How well do first-principles methods describe C4H14CdCl2N2O5S (P21)?

Volume: measured: 10.19 Å³/atom (293 K, diffraction) | calculated: r2SCAN+rVV10 9.78 Å³/atom